With optB88-vdW, we obtain for HfPtPdZn [I-4m2] an average volume per atom of 16 Å3/atom.
With rVV10, we obtain for monoclinic Al1 Ga1 Te3 [P21/m, No. 11] an average volume per atom of 33 Å3/atom.
With BEEF-vdW, we obtain for cubic Ga1 In3 [Pm-3m, No. 221] an average volume per atom of 27 Å3/atom.
Calculations on Nb3Ru4Cu [I4/mmm] with r2SCAN yield an average volume per atom of 15 Å3/atom.
With r2SCAN, we obtain for Li2HfO3 [C2/m] an average volume per atom of 10 Å3/atom.
With MACE-MPA-0 (machine-learned potential), we obtain for TiCr5 [C2/m] an average volume per atom of 12 Å3/atom.
Calculations on orthorhombic Al2 As2 Ga1 P1 [Immm, No. 71] with AM05 yield an average volume per atom of 18 Å3/atom.
With rev-vdW-DF2, we obtain for orthorhombic B2 Ta1 [Pmmn, No. 59] an average volume per atom of 10 Å3/atom. Measurements on B2 Ta1 (P6/mmm) find a volume of 8.93 Å³/atom (diffraction).
With PET-MAD-S 1.6 (machine-learned potential), we obtain for tetragonal Mo4 Pd1 Si5 [P4/mmm, No. 123] an average volume per atom of 14 Å3/atom.
With PBEsol, we obtain for tetragonal Au1 In4 Ni1 [P4/mmm, No. 123] an average volume per atom of 21 Å3/atom.
With r2SCAN+SOC, we obtain for orthorhombic Ge1 Pb4 Sn3 [Amm2, No. 38] (biaxial ε∥ = -1.6%, (010) plane) an average volume per atom of 36 Å3/atom.
Calculations on trigonal Ca1 Ga2 Li2 Sc1 [P-3m1, No. 164] with r2SCAN yield an average volume per atom of 21 Å3/atom.
With r2SCAN, we obtain for In2AlGaS4 [C2] (remark: doubtful: this method may have relaxed the cell to another structure than the given one) an average volume per atom of 27 Å3/atom.
With HSE06, we obtain for trigonal Br6 Hg1 La1 Rb1 [P312, No. 149] (pressurized to 1 GPa) an average volume per atom of 38 Å3/atom.
With revM06, we obtain for orthorhombic Cs3 Po2 Se2 Ta1 [Fmm2, No. 42] an average volume per atom of 46 Å3/atom.
Calculations on Hg3Zn2Te5 [I-4m2] (+1.2% uniaxial strain along [001]) with Stillinger-Weber (force field) yield an average volume per atom of 32 Å3/atom.